DFT results

Task: estimate the r2SCAN+D3(BJ) result for C7H8P4Te (P21, No. 4).
Answer: mean distance from the P site to its first shell of neighbours 1.806 Å

Q: What does HSE06 hybrid DFT give for Ti4AlGeC2 (P-6m2, No. 187)?
A: The volume is 13.4 Å³ per atom.

Task: estimate the DFT (PBEsol) result for Hf2AlN (hafnium aluminum nitride) (R-3m, No. 166).
Answer: density of states within about 0.2 eV of the Fermi level 0.336 states/eV per atom and mean Fermi velocity 4.985 10⁵ m/s

Q: What does MACE-MPA-0 (machine-learned potential) give for Ag4Ru5 intermetallic (I4/mmm, No. 139)?
A: The energy of formation is 0.19 eV per atom.

Task: estimate the r2SCAN meta-GGA result for BaAs (barium arsenide) (P63/mmc, No. 194).
Answer: density of states within about 0.2 eV of the Fermi level 0.643 states/eV per atom and mean Fermi velocity 3.253 10⁵ m/s

Q: What does DFT (PBEsol) give for TiZnGa2 intermetallic (P4/mmm, No. 123)?
A: The energy of formation is -0.43 eV per atom.

Q: What does HSE06 hybrid DFT give for V5Co (Cmmm)?
A: The computed band gap is 0.00 eV.

Q: What does WC give for Co2AgNi5 intermetallic (P2, No. 3) (under biaxial strain of +1.5% in the (001) plane)?
A: The net moment is 0.80 μB per atom.

Q: What does GW (G0W0@r2SCAN) give for a sheet of Pb4Se3Te?
A: The computed smallest direct gap is 1.986 eV.

Task: estimate the r2SCAN+D3(BJ) result for Nb3Mo13 intermetallic (Amm2, No. 38).
Answer: volume 15.8 Å³ per atom

Q: What does DFT-LDA give for alpha-Sr2VO4 (I4/mmm)?
A: The density of states within about 0.2 eV of the Fermi level is 0.335 states/eV per atom, the spin polarisation near the Fermi level is 78.60 % and the largest spin moment on one atom is 0.576 μB.

Task: estimate the r2SCAN meta-GGA result for Al5GaN5As (P1, No. 1) (under biaxial strain of -2.4% in the (001) plane).
Answer: hole mass (harmonic mean over directions) 0.791 m_e, energy relative to the unstrained cell 13.74 meV/atom and mean in-plane stress, positive in tension -7.704 GPa

Task: estimate the r2SCAN meta-GGA result for Sb4SSe5 (C2/m, No. 12).
Answer: density 5.208 g/cm³, mean distance to the nearest neighbour 2.650 Å, lattice constant a 18.43 Å, lattice constant b 4.053 Å, lattice constant c 7.946 Å and β of the conventional cell 100.9 °

Task: estimate the RS-DDH result for PbB2S4 (I422).
Answer: computed band gap 3.40 eV

Task: estimate the r2SCAN meta-GGA result for RuPt (Pm-3m).
Answer: computed band gap 0.00 eV

Q: What does r2SCAN meta-GGA give for Zn4SeTe3 (Cmmm, No. 65)?
A: The volume is 22.4 Å³ per atom.

Task: estimate the r2SCAN meta-GGA result for MnGa4 intermetallic (Im-3m, No. 229) (+4.5% [110]/[001] shear strain) (remark: not the ground state).
Answer: mean distance to the nearest neighbour 2.392 Å, shortest distance from Ga to its first shell of neighbours 2.351 Å and longest distance from Ga to its first shell of neighbours 2.453 Å

Q: What does DFT (PBEsol) give for VNi6Ge6 (P6/mmm) (on the lattice of HfNi6Ge6)?
A: The mean distance to the nearest neighbour is 2.448 Å and the mean distance from the V site to its 20 nearest neighbours is 3.029 Å.

Task: estimate the DFT (PBEsol) result for VFeCoNi intermetallic (Pmmm, No. 47) (remark: doubtful).
Answer: volume 10.7 Å³ per atom

As measured, C16H8N2 (P-1) at ambient pressure has a volume of 10.40 Å³/atom (293 K, diffraction).
Q: What does r2SCAN+D3(BJ) give for C16H8N2 (P-1, No. 2) (at 4 GPa)?
A: The volume is 8.5 Å³ per atom.

Task: estimate the MACE-MPA-0 (machine-learned potential) result for Li8TiSnO8 (Amm2).
Answer: energy of formation -2.24 eV per atom

Task: estimate the HSE06 hybrid DFT result for CsRbO2 (cesium rubidium oxide) (Aem2, No. 39) (ordered, space group C2, 50% unlike pairs).
Answer: volume 24.5 Å³ per atom

Q: What does DFT (PBEsol) give for YPt2Ge2 (yttrium platinum germanide) (P4/nmm, No. 129) (at 3 GPa)?
A: The volume is 17.7 Å³ per atom.

Q: What does r2SCAN meta-GGA give for TiWAl6 intermetallic (C2/m, No. 12) (-0.5% [100] uniaxial strain)?
A: The volume is 15.1 Å³ per atom.

Q: What does HSE06 hybrid DFT give for BaLaBiZrO6 (R3)?
A: The density is 6.678 g/cm³, the mean distance to the nearest neighbour is 2.185 Å, the lattice constant a is 6.142 Å, the lattice constant c is 15.36 Å and the mean distance from the Ba site to its 6 nearest neighbours is 2.681 Å.

Q: What does GLLB-SC give for Ga4TeSe3 (Pm, No. 6)?
A: The computed band gap is 1.54 eV.

Q: What does HSE06 hybrid DFT give for Pd2Ni2SnGe (palladium nickel tin germanide) (C2/m, No. 12)?
A: The computed band gap is 0.00 eV.

Task: estimate the G0W0+BSE result for BClBrI (P21/m, No. 11).
Answer: binding energy of the lowest direct exciton 2.591 eV, energy of the lowest bright exciton 5.162 eV and refractive index at 589 nm with excitons 1.704

Task: estimate the SevenNet-0 (machine-learned potential) result for Ti2SiGeO8 (Pmma, No. 51).
Answer: volume 9.8 Å³ per atom

Task: estimate the PET-OMat-S (machine-learned potential) result for Pb3Hg2Te5 (lead mercury telluride) (R-3m, No. 166).
Answer: volume 32.9 Å³ per atom

Task: estimate the DFT (PBEsol) result for RuPt2Ni2Si5 (ruthenium platinum nickel silicide) (P4mm, No. 99).
Answer: density of states within about 0.2 eV of the Fermi level 0.379 states/eV per atom

Task: estimate the PET-OMat-S (machine-learned potential) result for Rb2TlScCl6 (rubidium thallium scandium chloride) (P4/mmm, No. 123).
Answer: volume 34.6 Å³ per atom